formula; space group; case; theory; result; measured
ThCuPO; P4/nmm, no. 129; -; r²SCAN; "D_calc 9.04 g cm⁻³; cohesive energy per atom 6.20 eV/atom; DOS(EF) 0.035 per eV per atom"; -
Sc₂ON; R3̄m, no. 166; -; anisotropic Eliashberg theory in PBEsol; superconducting transition temperature from anisotropic Eliashberg theory 0.2 K; -
La₂Mg₃P₄; P6₃/mmc, no. 194; -; r²SCAN; ΔHf -1.25 eV/atom; -
Ru₂BeO; P3m1, no. 156; spin-restricted; r²SCAN; ΔHf -1.34 eV/atom; -
Ac₃I; P6̄m2, no. 187; -; r²SCAN; calculated band gap Eg 0.00 eV; -
LuAgSe2; P-421m; start: r²SCAN; GW (G₀W₀@r²SCAN); calculated band gap Eg 2.07 eV; -
Ba₂HfTiO₆; Fm3̄m, no. 225; -; r²SCAN; "D_calc 7.29 g cm⁻³; energy relative to competing phases 5 meV atom⁻¹; cohesive energy per atom 6.74 eV/atom"; -
Nb2MoB2; P4/mbm; -; r²SCAN; "D_calc 8.25 g cm⁻³; energy relative to competing phases -39 meV atom⁻¹; cohesive energy per atom 6.89 eV/atom; DOS(EF) 0.26 per eV per atom"; -
ThCoSi; P4/nmm, no. 129; -; r²SCAN; volume per atom 19.1 Å³/atom; -
TiO(SO4); C2/c; -; r²SCAN+D4; volume per atom 11.7 Å³/atom; TiO(SO4) (Pnma): volume 12.95 Å³/atom (298 K, diffraction)
α-NaN₃; -; -; HSE06, of the electrons alone, at long wavelengths; "optical birefringence 0.406; refractive index (RI) 1.496"; NaN3 (R-3m): size of the birefringence 0.36 (at 589 nm), refractive index 1.38 (in the basal plane)
Na₃Li₂Hg₃; P6₃/mcm, no. 193; -; r²SCAN+rVV10; net magnetic moment μ 0.00 μB per atom; -